Simulation summary

Calculations on NdAlH₆ (space group R3̄m, No. 166) with r2SCAN yield an average volume per atom of 9.2 Å³/atom.
With r2SCAN, we obtain for CoPSe (space group Pbca) an average volume per atom of 14.7 Å³/atom.
With r²SCAN+U, we obtain for β-cobalt sulphate an average volume per atom of 11.4 Å³/atom. In experiments on it, the volume is 11.45 Å³/atom (diffraction).
With r²SCAN+rVV10, we obtain for Mg₂Ga₂S₅ (space group P3̄m1, No. 164) an average volume per atom of 19.9 Å³/atom.
With r2SCAN, we obtain for LiAg₃Ir₂O₆ (space group C2/m, No. 12) an average volume per atom of 12.7 Å³/atom. Measurements on LiAg3Ir2O6 (C2/m) find a volume of 12.60 Å³/atom (298 K, diffraction).
Calculations on Cu₃VTe₂Se₂ (space group Cmm2, No. 35) with r2SCAN yield an average volume per atom of 23.7 Å³/atom.
Calculations on antifluorite dilithium oxide with r2SCAN yield an average volume per atom of 8.0 Å³/atom. Experimentally, it has a volume of 8.23 Å³/atom (diffraction).
Calculations on Ba₅Nb₂O₉(O₂) (space group C2/c, No. 15) with r2SCAN yield an average volume per atom of 16.2 Å³/atom.
Calculations on Ag₂IrF₆ (space group C2/m, No. 12) with r2SCAN yield an average volume per atom of 14.8 Å³/atom.
With r²SCAN+rVV10, we obtain for NaGaCl₄ (sodium tetrachlorogallate) (space group P2₁2₁2₁, No. 19) an average volume per atom of 24.8 Å³/atom.
With r²SCAN+U, we obtain for LTT La₂NiO₄ an average volume per atom of 13.7 Å³/atom. As measured, it has a volume of 13.51 Å³/atom (diffraction).
With r²SCAN+U, we obtain for Na₃FeO₃ (space group P2₁/c, No. 14) an average volume per atom of 13.5 Å³/atom. Experimentally, Na3FeO3 (P21/c) has a volume of 13.73 Å³/atom (diffraction).